Benchmark for C10H10Cl2HgN6O2 (P-1)

Volume. Experiment gives 11.54 Å³/atom (298 K, diffraction). Calculations give 11.03 Å³/atom with r2SCAN+D3(BJ)-ATM, 11.45 Å³/atom with optPBE-vdW, 10.45 Å³/atom with PET-OMAD-S+D3(BJ) (machine-learned potential), 11.18 Å³/atom with HSE06+D3(BJ), 11.31 Å³/atom with HSE06+D3, 10.91 Å³/atom with rVV10, 10.73 Å³/atom with r2SCAN+rVV10+SOC, 10.69 Å³/atom with r2SCAN+rVV10, 10.89 Å³/atom with r2SCAN+D3(BJ) and 10.73 Å³/atom with vdW-DF-cx.